DFT results

Task: estimate the PBEsol result for Cr3V3Ge2 [R32, #155] (ε_biax = +0.8% in the (0001) plane).
Answer: calculated bandgap energy 0.0 eV

Task: estimate the GW (G0W0@r²SCAN) result for Cu2SrO2 [I41/amd, #141] (ε_biax = +1.5% in the (110) plane).
Answer: calculated bandgap energy 2.4 eV
Experimentally, unstrained Cu2SrO2 (tetragonal, I41/amd) has an optical gap of 3.3 eV (direct, approximate).

Task: estimate the HSE06 result for AuCuIn2O2Se2 [P-4m2] (on the lattice of AuCuBi2O2Se2).
Answer: calculated bandgap energy 0.0 eV

Q: What does HISS+SOC give for AuPb [P63/mmc]?
A: The calculated bandgap energy is 0.0 eV.

Task: estimate the HSE06 result for TaNi2ScO6 [R3, #146].
Answer: calculated bandgap energy 4.7 eV

Q: What does mBJ give for scheelite-type MoCaO4 [I41/a, #88]?
A: The calculated bandgap energy is 4.3 eV.
When MoCaO4 (I41/a) is measured, the band gap is 4.76 eV (single crystal, optical absorption edge).

Task: estimate the HSE06+D3 result for C11H24Cl6Ga2Te2 [P-1, #2].
Answer: calculated bandgap energy 5.1 eV

Q: What does OFR2 give for UNaO4 [R-3m, #166] (ε_biax = +1.2% in the (0001) plane)?
A: The calculated bandgap energy is 0.0 eV.

Task: estimate the r²SCAN0 result for Ba3CaHf2O8 [P-3m1].
Answer: calculated bandgap energy 6.3 eV

Q: What does HSE06 give for MnPb2O3 [P-3m1, #164] (lattice fixed to that of Ba2MnO3)?
A: The calculated bandgap energy is 1.1 eV.

Q: What does HSE06 give for NbTiSe2Te2 [P3m1, #156] (lattice fixed to that of HfNbSe2Te2)?
A: The calculated bandgap energy is 0.0 eV.

Task: estimate the PBEsol result for TaV2Mo3 [I4/mmm] (on the lattice of TaNb2Mo3).
Answer: calculated bandgap energy 0.0 eV